Crystal  Space group  System  Method  Volume [Å³/atom]  experiment
NiCu  Pm-3m  -  EAM (force field)  12.1  -
NbW2Pt2Al4  No. 21  under 4 GPa  r2SCAN+SOC  15.2  -
Ta2TiVO8  No. 65  -  r²SCAN  11.2  -
Co5Si  No. 65  alternating spin-up and spin-down (100) planes  GGA-PBEsol  10.0  -
In4N3P  No. 8  -  GGA-PBEsol  17.7  -
ordered Sr5N2Se0.5S1.5  No. 1  -  PET-OMAD-S (machine-learned potential)  24.8  -
BaLa2Nb2O9  No. 139  -  r²SCAN  14.2  -
Ba2PbSe4  No. 139  -  MACE-MPA-0 (machine-learned potential)  35.5  -
Na2PtC6N6  No. 162  +1.5% (0001) biaxial strain  r²SCAN  17.1  -
Mg2Ni2Si3  No. 12  under 8 GPa  GAM  12.6  -
NbTa2W5  No. 6  -  HSE  16.4  -
silver indium telluride  No. 156  -  GGA-PBEsol  33.2  AgInTe2 (I-42d): volume 33.02 Å³/atom (diffraction)